DFT results

* gamma′-Ni3Al in Pm-3m: rev-vdW-DF2 (remark: only collinear orders in a small cell were searched) net magnetic moment per formula unit 0.71 μB, largest atomic moment 0.24 μB; vs experiment: ordered moment = 0.075 μB (cubic Cu3Au type (L1_2), for Ni, magnetisation)
* t-HfO2 (101) slab in vacuum (P42/nmc, 6 cation layers), orientation given for a 3.6 × 3.6 × 5.2 Å bulk cell, uncapped, gadolinium doping in the outermost cation plane, 2 Gd in place of Hf with 1 oxygen vacancy per 45 Å² cell: r²SCAN+rVV10 (remark: this method missed its lab check; the doped film is only metastable; the doped film is only metastable with the dopants in the middle) segregation energy from the film's middle (negative if favorable) -0.781 eV per Gd
* rutile TiO2 in P42/mnm, oxygen–titanium divacancy (V_O–V_Ti), charge -1, spin 1/2, about C1 symmetry, nucleus: O with 2 Ti at 1.98 to 2.01 Å, with the most spin: DD-PBE0 on HSE06 geometries (remark: this charge is never the stable one) isotropic ¹⁷O hyperfine coupling a -35.1 MHz, axial ¹⁷O hyperfine coupling b (A∥ = a + 2b) -120 MHz, quadrupole coupling eQVzz/h of ¹⁷O -13.4 MHz, net spin on the atom (in its Voronoi cell) 0.819 electrons
* gaseous Te(SiMe3), name: (trimethylsilyl)tellurium: ωB97M-V without VV10//ωB97X-D3(BJ) dipole moment 1.97 D